K3Ca2Cl7 [I4/mmm] was studied in PBEsol, where its m<sub>h</sub>* (harmonic average over directions) equals 2.099 mₑ.

TiNbWN3 [Imm2] was studied in TPSS, where its electronic DOS in a window of about ±0.2 eV centered on the Fermi energy equals 0.487 states/eV per atom.

TiSnTe4 [Imma] was studied in PBEsol, where its electronic DOS in a window of about ±0.4 eV centered on the Fermi energy equals 0.600 states/eV per atom.

Within HSE06@PBE, Mg4SnGeSi2N8 [P1] is found to have a calculated VBM–CBM gap of 4.16 eV.

Within PBEsol, Sr<sub>3</sub>AsCl<sub>3</sub> [Pm-3m] is found to have a bulk elastic modulus of 35 GPa.

Within PBEsol, TaMo<sub>2</sub>B<sub>6</sub> (tantalum molybdenum boride) [P6/mmm] (+3% shear, axes [11-20] and [1-100]) is found to have a mean nearest-neighbour (NN) spacing of 1.954 Å, a shortest B–neighbor distance in the first coordination shell of 1.742 Å and a largest B–ligand distance in the first coordination shell of 1.789 Å.

Within r²SCAN, the Ag-Al compound AgAl<sub>3</sub> [P4/mmm] (remark: doubtful) is found to have an avg. Fermi velocity v<sub>F</sub> of 10.41 10⁵ m/s.

SrAl<sub>2</sub>SnO<sub>6</sub> (strontium aluminum tin oxide) [I-42m] (under 4 GPa pressure) was studied in PBEsol, where its cell volume per atom equals 10.1 Å3/atom.

TaIrCoAl [P4mm] was studied in PBEsol, where its mass per unit volume equals 14.09 g cm⁻³, its mean nearest-neighbour (NN) spacing equals 2.543 Å, its unit cell dimension a equals 2.844 Å, its cell length c equals 6.691 Å and its mean distance d<sub>avg</sub> of the 14 nearest atoms from the Ta site equals 2.841 Å.

Re<sub>3</sub>Mn<sub>3</sub>In<sub>2</sub>C<sub>2</sub> (rhenium manganese indium carbide) [P4mm] (+1% equibiaxial strain in (110), other strain components zero) was studied in SevenNet-l3i5 (machine-learned potential) (remark: not the ground state), where its E(ε) − E(0) equals 3.868 meV per atom and its average in-plane normal stress (+ tensile, − compressive) equals 4.444 GPa.

Li<sub>7</sub>Ag<sub>2</sub>N<sub>3</sub> (lithium silver nitride) [R-3m] was studied in LDA, where its ΔE<sub>f</sub> equals -0.38 eV per atom.

Within PBEsol, Sn3Ge3N8 [R3] is found to have an effective mass of electrons of 0.13 mₑ.

Within PBE, Cd<sub>6</sub>ZnS<sub>7</sub> (cadmium zinc sulfide) [I-4m2] is found to have an effective mass of electrons of 0.15 mₑ.

Within PBE, the Ti-Cu compound TiCu [R-3m] is found to have an electronic DOS in a window of about ±0.2 eV centered on the Fermi energy of 1.240 states/eV per atom.

Within PBEsol, the Ni-In compound NiIn<sub>3</sub> [Pm-3m] is found to have an electronic DOS in a window of about ±0.2 eV centered on the Fermi energy of 0.490 states/eV per atom, an avg. Fermi velocity v<sub>F</sub> of 8.614 10⁵ m/s and a relative total energy (Immm phase taken as zero) of 249.3 meV per atom.

Within rev-vdW-DF2, GeGa<sub>4</sub>Te<sub>7</sub> [P-3m1] (remark: doubtful) is found to have a unit cell dimension a of 4.133 Å and a cell length c of 21.59 Å.

Na<sub>5</sub>NF<sub>2</sub> [P4/mmm] (under 12 GPa pressure) was studied in PBE+D3(BJ) (remark: doubtful), where its electronic DOS in a window of about ±0.2 eV centered on the Fermi energy equals 0.051 states/eV per atom.

LuNbO4 [P2/c] was studied in PBEsol, where its bulk elastic modulus equals 164 GPa.

Within PBEsol, SiP<sub>2</sub>O<sub>7</sub> [P6<sub>3</sub>/m] is found to have an effective mass of electrons of 0.54 mₑ.

alpha-Sc was studied in r²SCAN, where its softest optical mode frequency at q = 0 (negative if unstable) equals 129.2 cm-1.

Within PBE, Mg2CdZnSe4 [P4/mmm] (-2.25% biaxial strain in the (110) plane) is found to have a calculated VBM–CBM gap of 0.00 eV.

Si2CGe [Pmn21] was studied in PBEsol, where its unit cell dimension a equals 3.299 Å, its lattice parameter b equals 6.399 Å, its cell length c equals 5.578 Å, its mass per unit volume equals 3.972 g cm⁻³, its mean nearest-neighbour (NN) spacing equals 2.029 Å and its shortest C–neighbor distance in the first coordination shell equals 1.919 Å.

Within LDA, tetradymite-type Sb2SeTe2 [R-3m] (-1.5% uniaxial strain along [11-20]) is found to have an E(ε) − E(0) of 1.447 meV per atom and an axial stress under uniaxial loading (tensile positive) of -1.032 GPa.

Within PBE, In<sub>3</sub>Ga<sub>2</sub>PSb<sub>4</sub> [R3m] is found to have a cell volume per atom of 31.8 Å3/atom.

the Ru-Co-Cu compound RuCo<sub>4</sub>Cu [C2/m] (+1.2% axial strain in the [100] direction) was studied in PBE, where its net magnetization equals 1.04 Bohr magnetons per atom.

Within PBE+D3(BJ), Ga4TeSe3 [P2/m] (+3% biaxial strain in the (001) plane) is found to have a cell volume per atom of 27.0 Å3/atom.

Within PBE+D3(BJ), HfZrSi2O8 [Amm2] (at 3 GPa) is found to have a largest O–ligand distance in the first coordination shell of 2.554 Å and a relative change in volume ΔV/V<sub>0</sub> of -5.402 %.

Within PBE, cubic ScN is found to have a unit cell dimension a of 4.518 Å, a mass per unit volume of 4.246 g cm⁻³ and a mean nearest-neighbour (NN) spacing of 2.259 Å. Experiment gives it a = 4.5 Å (diffraction) and a density of 4.21 g/cm³ (cubic, theoretical density).

La4O4SSe [P2/m] (+3.6% biaxial strain in the (001) plane) was studied in PBEsol (remark: doubtful), where its effective mass of electrons equals 0.84 mₑ.

cubic BaZrO3 [Pm-3m] (+4.5% biaxial strain in the (001) plane) was studied in PBE, where its calculated VBM–CBM gap equals 2.77 eV. In the lab, unstrained BaZrO3 (Pm-3m) shows a band gap of 4.93 eV (powder, diffuse reflectance).

Within r²SCAN+D3(BJ), CdMgSn<sub>2</sub>O<sub>6</sub> (cadmium magnesium tin oxide) [R3] (+2.4% equibiaxial strain in (11-20), other strain components zero) is found to have an effective mass of electrons of 0.23 mₑ.

Within HSE06@PBE, ordered InTe<sub>0.5</sub>Se<sub>0.5</sub> [P6<sub>3</sub>mc] is found to have a calculated smallest valence-to-conduction band gap at the same k-point of 0.676 eV.